First-principles data

At the r2SCAN+D3(BJ) level, Rb<sub>2</sub>P<sub>5</sub>N in Fmmm (remark: doubtful: the cell and its end members may not have kept one structure) shows a mixing enthalpy with respect to I4/mcm RbN<sub>3</sub> and I4/mcm RbP<sub>3</sub> of 12.81 meV/atom.
According to r²SCAN, the copper chromium oxide CuCrO<sub>2</sub> in Cmcm (at 6 GPa) has a volume of 10 Å^3/atom. Measurements on CuCrO2 (R-3m) at ambient pressure find a volume of 10.91 Å³/atom (diffraction).
According to v2-sregTM, PtCoO2 in R-3m (+1.2% biaxial strain in the (0001) plane) has a computed band gap E<sub>g</sub> of 0.0 eV. As measured, unstrained PtCoO2 (delafossite 3R, R-3m) has a band gap of 0 eV (metallic, no gap).
According to PET-OMat-S (machine-learned potential), intermetallic CaLaPtCu in P3m1 has a volume of 26 Å^3/atom.
According to GGA-PBEsol, stannite Cu<sub>2</sub>ZnSiTe<sub>4</sub> in I-42m (+2.4% biaxial strain in the (100) plane, other dimensions held) (remark: without LO-TO splitting) has a top zone-centre optical mode of 326 1/cm.
At the WC level, the strontium ruthenium indium oxide Sr<sub>2</sub>RuInO<sub>6</sub> in Fm-3m (on the lattice of Sr2RuAlO6) shows a net magnetization of 0.3 μB/atom.
According to LDA+SOC, the francium sodium gallium fluoride Fr<sub>2</sub>NaGaF<sub>6</sub> in Fm-3m (on the lattice of Fr2NaInF6) (remark: without LO-TO splitting) has a top zone-centre optical mode of 477 1/cm.
At the DFT-LDA level, the magnesium telluride MgTe in R-3m (+0.5% biaxial strain in the (0001) plane) shows a volume of 31 Å^3/atom. In experiments on unstrained MgTe (P63mc), the volume is 32.42 Å³/atom (diffraction).
At the TASK level, In<sub>4</sub>PBiSb<sub>2</sub> in R3m shows a computed band gap E<sub>g</sub> of 0.0 eV.
At the GGA-PBEsol level, ScZn3InO6 in R3m shows a computed E<sub>g</sub>^dir of 1.322 eV.
According to SCAN, the titanium boride Ti<sub>2</sub>B in R3m (remark: doubtful: it includes the strain energy of another functional's geometry) has an E<sub>f</sub> of -0.5 eV atom⁻¹.
At the rVV10 level, Bi<sub>2</sub>STeCl<sub>2</sub> in P3m1 (-1% uniaxial strain along [0001]) shows an energy relative to the unstrained structure of 0.202 meV/atom and a uniaxial normal stress (compression negative) of -0.210 GPa.
At the DFT-LDA level, the ruthenium palladium phosphide RuPdP in F-43m shows an E<sub>f</sub> of -0.5 eV atom⁻¹.
At the HSE03 level, the iron chromium sulfide FeCr<sub>2</sub>S<sub>4</sub> in C2/m shows a computed band gap E<sub>g</sub> of 0.0 eV.
At the r²SCAN level, intermetallic NbIr in P4/mmm (-1% uniaxial strain along [100]) shows a DOS within ~0.2 eV of E<sub>F</sub> of 0.775 states/eV per atom, a mean Fermi speed of 6.459 10⁵ m/s, an energy relative to the unstrained structure of 2.025 meV/atom and a uniaxial normal stress (compression negative) of -4.009 GPa.
At the DFT-LDA level, WVS3Se in P3m1 (remark: doubtful) shows a volume of 17 Å^3/atom.